Computed values

formula; space group; method; result; observed
calcium zirconium oxide; Cmcm; DFT (r2SCAN); "gap slope with pressure -12.2 meV/GPa; calculated gap slope with log volume 1.78 eV; calculated least direct gap slope with log volume 1.06 eV; hydrostatic bulk modulus 146 GPa"; CaZrO3 (Pnma): bulk modulus = 154 GPa (high-pressure diffraction)
TlIrO₃; R3̄; r2SCAN+rVV10; "field gradient Vzz (Tl) 2.06 ×10²¹ V/m²; field gradient's asymmetry (Tl) 0.00; field gradient Vzz (O) -7.57 ×10²¹ V/m²; field gradient's asymmetry (O) 0.32; quadrupole coupling size (O) 4.69 MHz; highest NQR line (O) 1.38 MHz"; -